Simulation summary

rhombohedral lithium iron tungsten oxide (Li4Fe3WO8) in R-3m by PBE+U -> largest on-site spin moment 3.720 μ_B
Sr2CoAlO5 in Ima2 by PBE+U -> largest on-site spin moment 2.940 μ_B
orthorhombic calcium lutetium chromium oxide (CaLuCrO4) in Cmcm by r²SCAN -> largest on-site spin moment 2.730 μ_B
CuCr2O4 in Fd-3m by WC -> largest on-site spin moment 2.533 μ_B; vs observed: CuCr2O4 (Fddd): ordered moment = 2.61 μB (for Cr, 2 K, neutron powder diffraction)
orthorhombic lead iron niobium oxide (Pb2FeNbO6) in Pmm2, spins ferromagnetic by PBEsol+U -> largest on-site spin moment 4.143 μ_B; vs observed: PbFe0.5Nb0.5O3 (alloy, rhombohedral perovskite, R3): ordered moment = 2.55 μB (polycrystal, for Fe, 4.2 K, neutron diffraction)
monoclinic MnSiN2 in Cm, -4.5% uniaxial strain along [001], other dimensions held by GGA-PBEsol -> largest on-site spin moment 1.679 μ_B, elastic strain energy 33.98 meV/atom, tension-positive uniaxial stress -26.59 GPa
monoclinic vanadium lead oxide (V4PbO8) in C2/m by r²SCAN -> largest on-site spin moment 1.740 μ_B
orthorhombic potassium chromium tantalum oxide (KCr3TaO9) in Pmn21 by r²SCAN -> largest on-site spin moment 2.350 μ_B